First-principles data

Q: What does DFT-PBEsol give for orthorhombic SrCaZrRuO6 in Pmmm, #47 (remark: doubtful)?
A: The magnetization M is 0.05 μ_B/atom.

Task: estimate the optB88-vdW result for trigonal MoSSe in P3m1, #156 (on the lattice of HfSSe).
Answer: computed Eg 0.00 eV
Experimentally, MoSSe (Janus 1H monolayer, P3m1) has an optical gap of 1.75 eV (monolayer, 77 K, photoluminescence).